C5H3AgN6 (P21/c): calculated and measured properties

### Volume
| source | value | notes |
|---|---|---|
| DFT (LDA) | 9.693 Å³/atom | calculated |
| r2SCAN+D4 | 10.37 Å³/atom | calculated |
| r2SCAN+rVV10 | 10.2 Å³/atom | calculated |
| r2SCAN+rVV10+SOC | 10.2 Å³/atom | calculated |
| DFT-PBEsol | 10.8 Å³/atom | calculated |
| MS0 | 11.21 Å³/atom | calculated |
| DFT (r2SCAN) | 10.77 Å³/atom | calculated |
| expt. | 10.72 Å³/atom | 273 K, diffraction |